Crystal & Symmetry & System & Theory & Remark & Result & measured \\
\hline
B2 NiAl & Pm-3m & - & WC & without LO-TO splitting & ω$_{max}$(Γ) 300 cm^-1 & - \\
tetragonal SrTiO$_{3}$ & I4/mcm & - & GW (G₀W₀@PBE) & - & computed lowest direct bandgap 3.479 eV & band gap = 3.26 eV (perovskite, single crystal, 3 K, optical absorption) \\
RbAlH$_{4}$ & I$\bar{4}$m2 & - & GGA-PBEsol & - & volume per atom 16.5 Å³/atom & - \\
NbSiC$_{2}$ & R3m & ordered, space group Pm, 50% unlike pairs & GGA-PBE & - & volume per atom 12.4 Å³/atom & - \\
In$_{3}$AlSb$_{4}$ & P3m1 & - & GGA-PBE & - & mass density 5.112 g/cm^3; mean nearest-neighbour (NN) spacing 2.803 Å; a-axis length 4.606 Å; lattice parameter c 15.18 Å; average Sb-site bond length (first coordination sphere) 2.826 Å & - \\
GeSiO$_{4}$ & P6$_{3}$mc & under an applied pressure of 20 GPa & GGA-PBEsol & - & volume per atom 17.2 Å³/atom & - \\
Cr3Si-type Ta$_{3}$Si & - & - & GGA-PBEsol & - & volume per atom 16.3 Å³/atom & - \\
RbLaVO4 & P4/nmm & - & PBE+U & - & E$_{form}$ -2.92 eV per atom & - \\
chalcopyrite CuGaS2 & I-42d & - & GGA-PBEsol & - & volume per atom 18.6 Å³/atom & volume = 18.75 Å³/atom (diffraction) \\
NbBi & I4$_{1}$md & biaxially strained by -0.8% in the (001) plane & GGA-PBE & without LO-TO splitting & ω$_{max}$(Γ) 203 cm^-1 & - \\
Co$_{3}$Pd & C2/m & biaxially strained by -1.5% in the (001) plane & GGA-PBEsol & - & average DOS within approximately ±0.2 eV of the Fermi level 1.009 states/eV per atom; spin polarization near E$_{F}$ -72.24 %; largest local spin magnetic moment μ$_{spin}$ 1.719 μ_B & - \\
TaFe$_{2}$Al & Fm$\bar{3}$m & using the CrFe$_{2}$Al cell parameters & GGA-PBEsol & - & min. optical phonon freq. at Γ (imag. as negative) 271.8 cm^-1 & - \\
SnZrS$_{4}$ & - & free-standing 2D crystal & GGA-PBEsol & - & ionization energy 6.50 eV & - \\
KAuS & Cmcm & [001] axis strained uniaxially by -0.8% & AM05 & - & volume per atom 28.5 Å³/atom & unstrained KAuS (Cmcm): volume = 26.89 Å³/atom (diffraction) \\
fct FePt & - & biaxially strained by +1.5% in the (001) plane & GGA-PBEsol & - & min. optical phonon freq. at Γ (imag. as negative) 167.2 cm^-1 & - \\
WMoSTe3 & P3m1 & -1% uniaxial strain along [1-100] & rVV10 & - & computed lowest direct bandgap 0.698 eV & - \\
Ge & - & - & GFN1-xTB (tight binding) & - & Vickers hardness predicted by an empirical model 5.046 GPa; v$_{L}$ (polycrystal) 4.801 km s⁻¹; v$_{t}$ (polycrystal) 2.599 km s⁻¹; Θ$_{D}$ (elastic) 297.8 K & microindentation hardness = 7.644 GPa, longitudinal speed of sound = 5.32 km/s, transverse speed of sound = 3.207 km/s (cubic, 0 K), Debye temperature = 374 K (compiled low-temperature limit) \\
RbScCuN$_{2}$ & P$\bar{4}$m2 & - & GGA-PBE & - & a-axis length 3.867 Å; lattice parameter c 6.414 Å; mass density 3.843 g/cm^3; mean nearest-neighbour (NN) spacing 2.296 Å; smallest first-neighbour distance of scandium 2.105 Å; maximum distance from Sc to its first-shell neighbors 2.105 Å & - \\
W$_{2}$Mo & P$\bar{3}$m1 & biaxially strained by +3% in the (0001) plane & GGA-PBEsol & - & average DOS within approximately ±0.2 eV of the Fermi level 0.518 states/eV per atom; average v$_{F}$ 7.293 10⁵ m/s; E$_{strain}$ 44.88 meV per atom; avg. in-plane stress (+ = tension) 14.90 GPa & - \\
Li$_{4}$OI$_{2}$ & I4/mmm & - & GGA-PBEsol & doubtful & direction-averaged hole mass m$_{h}$ (harmonic mean) 0.762 mₑ & - \\
SnSb & P6/mmm & under an applied pressure of 6 GPa & LDA & without LO-TO splitting & ω$_{max}$(Γ) 164 cm^-1 & - \\
WMo$_{3}$S$_{4}$Se$_{4}$ & Pm & -3% biaxial strain in (001), no Poisson relaxation & PBE+D3(BJ) & doubtful & average electron effective mass 0.60 mₑ & - \\
Pt$_{2}$Pd$_{2}$GeSi$_{3}$ & Pm & - & PET-OMAD-S (machine-learned potential) & - & E$_{form}$ -0.64 eV per atom & - \\
cubic BaSnO3 & Pm-3m & +1.5% uniaxial strain along [110] & PBE+rVV10L & - & E$_{strain}$ 2.153 meV per atom; tension-positive uniaxial stress 3.363 GPa & - \\